First-principles data

[rev-vdW-DF2] Sn4PtS10 [C2/m]: cell volume per atom = 22 Å³ per atom
[HSE06] L12 Ir₃V: calculated E_g = 0.0 eV
[MACE-MPA-0 (machine-learned potential)] Sn₃Te₄ [C2/m, no. 12] (remark: doubtful): bulk elastic modulus = 27 GPa
[r2SCAN] Ga₄Hf₅ [P6₃/mcm, no. 193], in the Hf₅Al₄ lattice: C33 = 181.5 GPa, C44 = 19.94 GPa, Hill-averaged Poisson ratio = 0.351, polycrystalline longitudinal sound velocity = 3.810 km s⁻¹, polycrystalline transverse sound velocity = 1.825 km s⁻¹, Θ_D (elastic) = 228.6 K
[SCC-DFTB+LJ (tight binding)] n-butane (C₄H₁₀) (remark: doubtful): average electron effective mass = 1.21 m0
[PET-MAD-S 1.6+D3(BJ) (machine-learned potential)] C₂H₆O₆ [P2₁/c, no. 14], at 3 GPa (remark: without LO-TO splitting): maximum zone-center phonon frequency (no LO-TO splitting) = 3140 1/cm [experiment: C2H6O6 (P21/c) at ambient pressure: highest zone-centre phonon = 3498 cm⁻¹ (295 K, polarized infrared reflectance)]
[SevenNet-0 (machine-learned potential)] Sn₂Sb₂O₇ [C2/m, no. 12]: G_H = 46.33 GPa, isotropic Young's modulus in the Voigt–Reuss–Hill (VRH) scheme = 118.4 GPa, Hill-averaged Poisson ratio = 0.278, polycrystalline longitudinal sound velocity = 4.804 km s⁻¹, polycrystalline transverse sound velocity = 2.664 km s⁻¹, Θ_D (elastic) = 369.1 K
[r2SCAN] Mo₂ZrSe₄Te₂ [Cm, no. 8]: mean density of states in a window of roughly ±0.2 eV centred on E_F = 0.468 states/eV per atom
[MACE-MPA-0 (machine-learned potential)] Al₂Y₆O [Fm3̄m, no. 225]: lowest ω_opt(Γ) (< 0 if imaginary) = 20.55 1/cm
[LDA] Ga₂CuNiZn₄ [P4/mmm, no. 123] (remark: doubtful: it includes the strain energy of another functional's geometry): heat of formation = 0.0 eV atom⁻¹
[MACE-MPA-0 (machine-learned potential)] AlNiLa₂O₆ [R3̄, no. 148] (remark: without LO-TO splitting): maximum zone-center phonon frequency (no LO-TO splitting) = 543 1/cm
[PBEsol+SOC] CoLaAs [I4₁md, no. 109], in the LaPtAs lattice: net magnetization = 0.2 μB/atom
[r2SCAN] GaFe₅Ti₄ [P4/mmm, no. 123]: cell volume per atom = 12 Å³ per atom
[r2SCAN] VB₃ [R3̄m, no. 166], ε_[11̄00] = +0.8%, uniaxial: cell volume per atom = 8 Å³ per atom
[revTPSS] ZrVSi2O7 [C2], spins ferromagnetic: calculated E_g = 1.0 eV
[HSE06+BSE] SrTa2O6 [P4/mmm], +2% biaxial strain in the (001) plane: median of the energy distribution of optical transitions = 6.285 eV
[r²SCAN+rVV10] ordered SnWS₁.₅Se₂.₅ [P3m1, no. 156]: density = 6.770 g/cm³, mean nearest-neighbour distance = 2.559 angstrom, a = 3.568 angstrom, unit-cell parameter c = 24.38 angstrom, average distance from the W site to its 6 nearest neighbors = 2.525 angstrom
[rev-vdW-DF2] SnMoSSe₃ [Cm, no. 8]: calculated E_g = 0.0 eV
[r2SCAN] V₅S₈ [C2/m, no. 12]: cell volume per atom = 18 Å³ per atom
[TASK] InPd₂Sr [P6₃/mmc, no. 194]: mean density of states in a window of roughly ±0.2 eV centred on E_F = 0.423 states/eV per atom
[PBEsol] L12 Al₃Zr: Hill-averaged Poisson ratio = 0.232, polycrystalline longitudinal sound velocity = 6.946 km s⁻¹, polycrystalline transverse sound velocity = 4.102 km s⁻¹, Θ_D (elastic) = 527.4 K [experiment: Al3Zr (I4/mmm): Poisson's ratio = 0.19 (single crystal), Debye temperature = 577 K (single crystal, 295 K, from elastic constants, ultrasonic velocities)]
[HSE06] ordered Cd₀.₇₅Hg₀.₂₅Te [Fmm2, no. 42]: calculated E_g = 1.1 eV [experiment: Cd0.75Hg0.25Te (alloy, F-43m): optical gap = 1.03 eV (film, electrodeposited, annealed at 300 C, optical absorption)]
[PBEsol] PbCdKCs [Ama2, no. 40] (remark: doubtful: the gap is so narrow that the bands may be inverted): direction-averaged hole mass m_h (harmonic mean) = 1.046 m0
[SCAN0] BiHgBaNa [F4̄3m, no. 216], +1% isotropic strain within the (111) plane: calculated E_g = 1.7 eV